Simulation summary

* As2 Ba2 O2 Zn3 (space group I4/mmm, no. 139): HSEsol theoretical lowest direct bandgap 1.079 eV
* SrNi2Ge2 (strontium nickel germanide) (space group I4/mmm, no. 139): PBE D_calc 6.370 g/cc, nearest-neighbor distance averaged over all atoms 2.569 angstrom, unit cell dimension a 4.199 angstrom, c-axis lattice parameter 10.36 angstrom, mean distance between the strontium site and the 16 closest atoms 3.321 angstrom; vs measured: a = 4.16, c = 10.187 Å (ThCr2Si2-type body-centered tetragonal, X-ray powder diffraction)
* S1 Si1 Zr1 (space group P4/nmm, no. 129), +1.6% uniaxial strain along [100]: PBEsol ΔE vs. the undeformed cell 2.851 meV/atom, uniaxial stress (tension positive) 3.582 GPa
* Ge2 S1 Se1 (space group P4/mmm, no. 123): r²SCAN C44 35.76 GPa, Voigt-Reuss-Hill Poisson ratio ν_VRH 0.187, longitudinal wave velocity of the polycrystalline aggregate 5.123 km/s, aggregate shear-wave velocity VS 3.178 km/s, Debye temperature from elastic constants 378.2 K